Simulation summary

Calculations on orthorhombic Zr₂CO (Imma, #74) with GGA-PBE yield a density of 6.902 g/cm^3, an average distance from each atom to its closest neighbor of 2.290 Å, an a-axis length of 6.572 Å, a length of lattice vector b of 9.337 Å and a lattice constant c of 6.601 Å.

With GGA-PBEsol, we obtain for CuAu-ordered GaAlN2 (P-4m2) a density of 4.737 g/cm^3, an average distance from each atom to its closest neighbor of 1.909 Å, an a-axis length of 3.143 Å, a lattice constant c of 4.426 Å and an average distance from the N site to its 4 nearest neighbors of 1.922 Å.

Calculations on tetragonal NbInSr₂O₆ (P4/mmm, #123) with GGA-PBEsol yield a density of 5.822 g/cm^3, an average distance from each atom to its closest neighbor of 2.143 Å, an a-axis length of 4.073 Å, a lattice constant c of 8.237 Å and an average distance from the In site to its 6 nearest neighbors of 2.090 Å.

Calculations on trigonal NbBi₂Te₃ (P3̄m1, #164) with GGA-PBEsol yield a density of 8.782 g/cm^3, an average distance from each atom to its closest neighbor of 3.068 Å, an a-axis length of 4.786 Å, a lattice constant c of 8.519 Å and an average distance from the Nb site to its 6 nearest neighbors of 2.907 Å.

With r²SCAN, we obtain for orthorhombic Sn₂NiCo (Pmma, #51) a density of 8.607 g/cm^3, an average distance from each atom to its closest neighbor of 2.536 Å, an a-axis length of 4.926 Å, a length of lattice vector b of 4.020 Å, a lattice constant c of 6.918 Å and a mean distance between the Sn site and its first-shell neighbors of 2.730 Å.

With GGA-PBE, we obtain for rhombohedral MnHf₃NbTa (R3m, #160) a density of 12.47 g/cm^3, an average distance from each atom to its closest neighbor of 2.591 Å, an a-axis length of 5.883 Å, a lattice constant c of 11.52 Å and an average distance from the Hf site to its 6 nearest neighbors of 2.816 Å.

With GGA-PBE, we obtain for Au6BSi2 (P-62m) a density of 13.37 g/cm^3, an average distance from each atom to its closest neighbor of 2.504 Å, an a-axis length of 8.002 Å, a lattice constant c of 2.797 Å and a mean distance between the Au site and its first-shell neighbors of 2.964 Å.

With r²SCAN, we obtain for monoclinic AlGa₂NAs₂ (Cm, #8) a density of 5.010 g/cm^3, an average distance from each atom to its closest neighbor of 2.112 Å, an a-axis length of 12.37 Å, a length of lattice vector b of 3.744 Å, a lattice constant c of 5.200 Å and a cell angle beta (conventional cell) of 114.6 °.

Calculations on rhombohedral RuTaCN (R3m, #160) with GGA-PBEsol yield a density of 12.08 g/cm^3, an average distance from each atom to its closest neighbor of 2.059 Å, an a-axis length of 3.143 Å, a lattice constant c of 14.84 Å and an average distance from the Ru site to its 6 nearest neighbors of 2.236 Å.

Calculations on hexagonal NaK₅Se₃ (P6̄2m, #189) with GGA-PBEsol yield a density of 2.376 g/cm^3, an average distance from each atom to its closest neighbor of 3.052 Å, an a-axis length of 8.861 Å, a lattice constant c of 4.680 Å and an average distance from the Na site to its 3 nearest neighbors of 2.718 Å.

Calculations on tetragonal LuSH (P4/nmm, #129) with GGA-PBE yield a density of 7.960 g/cm^3, an average distance from each atom to its closest neighbor of 2.437 Å, an a-axis length of 3.647 Å, a lattice constant c of 6.524 Å and an average distance from the Lu site to its 4 nearest neighbors of 2.294 Å.

Calculations on monoclinic Ga₂In₄N₃As₃ (Cm, #8) with GGA-PBEsol yield a density of 6.183 g/cm^3, an average distance from each atom to its closest neighbor of 2.216 Å, an a-axis length of 16.73 Å, a length of lattice vector b of 3.669 Å, a lattice constant c of 7.792 Å and a cell angle beta (conventional cell) of 103.6 °.

Calculations on orthorhombic Hf₃WO₈ (Cmmm, #65) with GGA-PBEsol yield a density of 9.691 g/cm^3, an average distance from each atom to its closest neighbor of 2.034 Å, an a-axis length of 6.761 Å, a length of lattice vector b of 6.840 Å, a lattice constant c of 6.279 Å and an average distance from the Hf site to its 6 nearest neighbors of 2.078 Å.

Calculations on rhombohedral ordered Sn₀.₈Si₀.₂ (R3̄m, #166) with GGA-PBEsol yield a density of 5.278 g/cm^3, an average distance from each atom to its closest neighbor of 2.689 Å, an a-axis length of 4.476 Å, a lattice constant c of 54.72 Å and an average distance from the Sn site to its 4 nearest neighbors of 2.761 Å.

Calculations on B1 lithium chloride (+1% equibiaxial strain in (001)) with GGA-PBEsol yield a density of 2.139 g/cm^3, an average distance from each atom to its closest neighbor of 2.516 Å, a smallest first-neighbour distance of chlorine of 2.516 Å, a first-shell Cl bond distance (max.) of 2.557 Å and a strain perpendicular to the (001) plane of -0.648 %. In the lab, unstrained LiCl (rock salt, Fm-3m) shows a density of 2.068 g/cm³ (295 K, X-ray density).

With GGA-PBEsol, we obtain for tetragonal PbFe₂BaO₆ (P4/mmm, #123) a density of 7.981 g/cm^3, an average distance from each atom to its closest neighbor of 2.081 Å, an a-axis length of 3.861 Å, a lattice constant c of 7.708 Å and an average distance from the Pb site to its 12 nearest neighbors of 2.708 Å.

Calculations on cubic CuI (copper(I) iodide) (Fm3̄m, #225) with r²SCAN+D3(BJ) yield a density of 6.974 g/cm^3, an average distance from each atom to its closest neighbor of 2.830 Å, an a-axis length of 5.661 Å and a shortest interatomic distance involving Cu of 2.830 Å. Measurements on CuI (marshite, cubic, F-43m) find a density of 5.68 g/cm³ (specific gravity).

Calculations on B2 RuTi with GGA-PBEsol yield a density of 8.749 g/cm^3, an average distance from each atom to its closest neighbor of 2.638 Å, an a-axis length of 3.046 Å and an average distance from the Ti site to its 8 nearest neighbors of 2.638 Å. Measurements on it find a = 3.06 Å (CsCl type).

Calculations on triclinic Al₃In₃P₃Sb₂As (P1, #1) with r²SCAN yield a density of 4.448 g/cm^3, an average distance from each atom to its closest neighbor of 2.502 Å, an a-axis length of 7.178 Å, a length of lattice vector b of 7.179 Å and a lattice constant c of 12.82 Å.

Calculations on WSeTe (Pm) with PBE+D3(BJ) yield a density of 9.662 g/cm^3, an average distance from each atom to its closest neighbor of 2.633 Å, an a-axis length of 6.035 Å, a length of lattice vector b of 3.380 Å, a lattice constant c of 13.17 Å and a cell angle beta (conventional cell) of 92.31 °.

With PBE+D3(BJ), we obtain for orthorhombic AlB₃P₄ (Imm2, #44) a density of 2.243 g/cm^3, an average distance from each atom to its closest neighbor of 1.914 Å, an a-axis length of 3.343 Å, a length of lattice vector b of 13.55 Å, a lattice constant c of 5.992 Å and a mean distance between the P site and its first-shell neighbors of 1.916 Å.

With r²SCAN+D3(BJ), we obtain for hexagonal AlBNSb (P6̄m2, #187) a density of 3.622 g/cm^3, an average distance from each atom to its closest neighbor of 1.991 Å, an a-axis length of 3.449 Å, a lattice constant c of 7.724 Å and an average distance from the Sb site to its 3 nearest neighbors of 1.991 Å.

Calculations on Ga7AlN2Sb6 (R3m) with GGA-PBE yield a density of 5.251 g/cm^3, an average distance from each atom to its closest neighbor of 2.419 Å, an a-axis length of 4.130 Å, a lattice constant c of 81.78 Å and an average distance from the Sb site to its 4 nearest neighbors of 2.632 Å.

With LDA, we obtain for cubic NiO (nickel oxide) (F4̄3m, #216) a density of 6.108 g/cm^3, an average distance from each atom to its closest neighbor of 1.875 Å, an a-axis length of 4.331 Å and an average distance from the Ni site to its 4 nearest neighbors of 1.875 Å. Experiment gives NiO (Fm-3m) a density of 6.79 g/cm³ (298 K).

Calculations on Ni2MnGa (Fm-3m) with GGA-PBEsol yield a density of 8.631 g/cm^3, an average distance from each atom to its closest neighbor of 2.473 Å, an a-axis length of 5.711 Å and an average distance from the Ni site to its 8 nearest neighbors of 2.473 Å. Experimentally, Ni2MnGa (Fm-3m) has a density of 8.13 g/cm³ (single crystal) and a = 5.78 Å (austenite).

With GGA-PBEsol, we obtain for tetragonal YScN₂ (I4₁/amd, #141) a density of 5.254 g/cm^3, an average distance from each atom to its closest neighbor of 2.273 Å, an a-axis length of 4.691 Å, a lattice constant c of 9.300 Å and an average distance from the Y site to its 6 nearest neighbors of 2.365 Å.

Calculations on monoclinic NbTaLu₂O₈ (P2, #3) with GGA-PBEsol yield a density of 8.872 g/cm^3, an average distance from each atom to its closest neighbor of 1.966 Å, an a-axis length of 5.052 Å, a length of lattice vector b of 5.356 Å, a lattice constant c of 5.230 Å and a cell angle beta (conventional cell) of 96.19 °.

Calculations on gamma′-Ni3Al (Pm-3m) with GGA-PBEsol yield a density of 7.733 g/cm^3, an average distance from each atom to its closest neighbor of 2.489 Å, an a-axis length of 3.520 Å and an average distance from the Al site to its 12 nearest neighbors of 2.489 Å. Experiment gives Ni3Al (Pm-3m) a density of 7.4 g/cm³ (L12) and a = 3.57 Å (property table).

With GGA-PBEsol, we obtain for TaWSe4 (Cmmm) a density of 8.671 g/cm^3, an average distance from each atom to its closest neighbor of 2.503 Å, an a-axis length of 8.777 Å, a length of lattice vector b of 8.839 Å, a lattice constant c of 3.360 Å and an average distance from the Ta site to its 6 nearest neighbors of 2.542 Å. In experiments on W0.50Ta0.50Se2 (alloy, CdCl2 type, R-3m), the density is 8.999 g/cm³ (powder, X-ray density).

Calculations on TaNbC2 (P3m1) with GGA-PBE yield a density of 10.99 g/cm^3, an average distance from each atom to its closest neighbor of 2.233 Å, an a-axis length of 3.169 Å, a lattice constant c of 15.52 Å and an average distance from the C site to its 6 nearest neighbors of 2.241 Å.

Calculations on hexagonal Y₂MgTe₄ (P6̄m2, #187) with GGA-PBE yield a density of 4.144 g/cm^3, an average distance from each atom to its closest neighbor of 2.883 Å, an a-axis length of 5.222 Å, a lattice constant c of 12.09 Å and a mean distance between the Te site and its first-shell neighbors of 3.008 Å.

With GGA-PBE, we obtain for tetragonal TiHfPbCaO₆ (P4̄2₁m, #113) a density of 7.393 g/cm^3, an average distance from each atom to its closest neighbor of 2.112 Å, an a-axis length of 5.617 Å and a lattice constant c of 8.111 Å.